DFT results

Calculations on Rh3Hf2Sc in P4/mmm, No. 123 with DFT-LDA yield a DOS near E_F (about ±0.2 eV) of 0.727 states/eV per atom. Calculations on Cu2Ag4Ni in I4/mmm, No. 139 with HSE yield a DOS near E_F (about ±0.2 eV) of 0.259 states/eV per atom. Calculations on NbTi3C2N2 in P4mm, No. 99 (keeping the Ti3VC2N2 lattice) with HSE yield a DOS near E_F (about ±0.2 eV) of 0.277 states/eV per atom. Calculations on CuWTa2 in Fm-3m, No. 225 with HSE yield a DOS near E_F (about ±0.2 eV) of 0.640 states/eV per atom, an average v_F of 3.608 10⁵ m/s, a modulus of rigidity (Hill average) of 65.80 GPa, a Hill Young's modulus E_H of 179.5 GPa, a C11 of 280.6 GPa and a C12 of 189.6 GPa. Calculations on ZnY4Si3 in P4/mmm, No. 123 with rev-vdW-DF2 yield a DOS near E_F (about ±0.2 eV) of 0.793 states/eV per atom. With GGA-PBEsol, we obtain for Y4AsTe3 in Cmmm, No. 65 a DOS near E_F (about ±0.2 eV) of 0.417 states/eV per atom, a modulus of rigidity (Hill average) of 35.93 GPa, a Hill Young's modulus E_H of 91.90 GPa, a ν (Hill average) of 0.279, a polycrystalline longitudinal sound velocity of 4.340 km s⁻¹ and a polycrystalline shear wave velocity of 2.403 km s⁻¹. Calculations on Zn3PtSc3Si2 in P-62m, No. 189 with BEEF-vdW yield a DOS near E_F (about ±0.2 eV) of 0.401 states/eV per atom. With r2SCAN-L, we obtain for Ni2PdRu in P4/mmm, No. 123 (remark: doubtful: a missing or small moment may come from starting with too little spin, or none) a DOS near E_F (about ±0.2 eV) of 1.794 states/eV per atom and an average v_F of 2.527 10⁵ m/s. With GGA-PBEsol, we obtain for ScO2 in P-1 a DOS near E_F (about ±0.2 eV) of 0.315 states/eV per atom. Calculations on AlHfSr2O6 in Fm-3m, No. 225 with rMS-RPBEl yield a DOS near E_F (about ±0.2 eV) of 0.459 states/eV per atom. Calculations on ruthenium diselenide in P4_2/mnm, No. 136 with GAM yield a DOS near E_F (about ±0.2 eV) of 0.611 states/eV per atom. With GGA-PBEsol, we obtain for Zn2N in Pnnm, No. 58 (keeping the Co2N lattice) a DOS near E_F (about ±0.2 eV) of 0.343 states/eV per atom. Calculations on TiHf3CN3 in P4/mmm, No. 123 (keeping the Hf3ZrCN3 lattice) with DFT-LDA yield a DOS near E_F (about ±0.2 eV) of 0.325 states/eV per atom. Calculations on MgGa4 in I4/m with r²SCAN yield a DOS near E_F (about ±0.2 eV) of 0.399 states/eV per atom, a directionally averaged bare plasma frequency of 9.623 eV, an unscreened plasma energy in the basal plane of 9.446 eV, an intraband plasma frequency ω_p (E ∥ c) of 9.968 eV, a ρ_0λ averaged over transport directions of 7.365 10⁻¹⁶ Ω m² and an in-plane ρλ product of 7.449 10⁻¹⁶ Ω m². With HSE06+D3(BJ), we obtain for Ta2Se in P4/nmm, No. 129 a DOS near E_F (about ±0.2 eV) of 0.401 states/eV per atom. With HISS+SOC, we obtain for AlSc2 in I4/mmm, No. 139 a DOS near E_F (about ±0.2 eV) of 0.643 states/eV per atom and an average v_F of 4.383 10⁵ m/s. Calculations on yttrium monocarbide in R-3m, No. 166 with DFT-LDA yield a DOS near E_F (about ±0.2 eV) of 0.530 states/eV per atom and an average v_F of 3.371 10⁵ m/s. Calculations on GeV3C3Sn in Amm2 with r²SCAN yield a DOS near E_F (about ±0.2 eV) of 0.631 states/eV per atom, a modulus of rigidity (Hill average) of 37.28 GPa, a Hill Young's modulus E_H of 102.7 GPa, a ν (Hill average) of 0.377, a polycrystalline longitudinal sound velocity of 5.923 km s⁻¹ and a polycrystalline shear wave velocity of 2.633 km s⁻¹. Calculations on MgScTiCSn in Pmmm, No. 47 (+2.25% axial strain along [010] at fixed cross-section) with r2SCAN+rVV10 yield a DOS near E_F (about ±0.2 eV) of 0.559 states/eV per atom, an E(ε) − E(0) of 5.129 meV atom⁻¹ and a uniaxial stress (tension positive) of 4.152 GPa. Calculations on NiVBaP2 in I-4m2, No. 119 ((110) plane strained biaxially by -0.8%) with GGA-PBEsol yield a DOS near E_F (about ±0.2 eV) of 0.453 states/eV per atom, a spin polarization P close to the Fermi level of 48.18 %, a highest spin magnetic moment among all atomic sites of 0.853 μB, an E(ε) − E(0) of 1.261 meV atom⁻¹ and a ⟨σ_∥⟩ (tension positive) of -1.378 GPa. Calculations on Sc2HfCu in P4/mmm (-1% uniaxial strain along [001]) with LAK yield a DOS near E_F (about ±0.2 eV) of 1.008 states/eV per atom and an average v_F of 2.748 10⁵ m/s. With HSE, we obtain for InLi2CaS4 in I-42m, No. 121 a DOS near E_F (about ±0.2 eV) of 0.628 states/eV per atom. With DFT-LDA, we obtain for Zn2CuMg in Cmmm, No. 65 (keeping the MgAgZn2 lattice) a DOS near E_F (about ±0.2 eV) of 0.300 states/eV per atom and an average v_F of 10.57 10⁵ m/s. Calculations on SnPdTi6 in Pm-3, No. 200 with r²SCAN yield a DOS near E_F (about ±0.2 eV) of 1.044 states/eV per atom. Measurements on unstrained Pt3Mn (Pm-3m) find an ordered moment of 3.6 μB (for Mn, 77 K, neutron diffraction with magnetization). Calculations on L12 Pt3Mn ((111) plane strained biaxially by -1%) with PBEsol+SOC yield a DOS near E_F (about ±0.2 eV) of 0.855 states/eV per atom, a highest spin magnetic moment among all atomic sites of 3.680 μB and a largest orbital moment magnitude on any atom of 0.019 μB. Calculations on Au2IrCd3 in P4/mmm, No. 123 with r²SCAN yield a DOS near E_F (about ±0.2 eV) of 0.335 states/eV per atom. With MS-PBEl, we obtain for SnGe5Pb2 in R3m, No. 160 a DOS near E_F (about ±0.2 eV) of 0.275 states/eV per atom. Calculations on Al2Mo3Nb2Ta in C2, No. 5 with HSE yield a DOS near E_F (about ±0.2 eV) of 0.715 states/eV per atom. With MS-B86bl, we obtain for RuMoW in P4/nmm, No. 129 (keeping the NbMoRu lattice) a DOS near E_F (about ±0.2 eV) of 0.695 states/eV per atom. With TM, we obtain for W3Ni2 in C2/m a DOS near E_F (about ±0.2 eV) of 0.509 states/eV per atom. In the lab, unstrained Ag (Fm-3m) shows a plasma energy of 8.88 eV (Drude fit to reflectance). With DFT-LDA, we obtain for Ag in Fm-3m (-1% uniaxial strain along [110]) a DOS near E_F (about ±0.2 eV) of 0.255 states/eV per atom, an average v_F of 14.40 10⁵ m/s, a directionally averaged bare plasma frequency of 9.408 eV, a ρ_0λ averaged over transport directions of 8.101 10⁻¹⁶ Ω m², an E(ε) − E(0) of 0.417 meV atom⁻¹ and a uniaxial stress (tension positive) of -1.095 GPa. Calculations on InSr3O in Pm-3m, No. 221 with r²SCAN yield a DOS near E_F (about ±0.2 eV) of 0.830 states/eV per atom.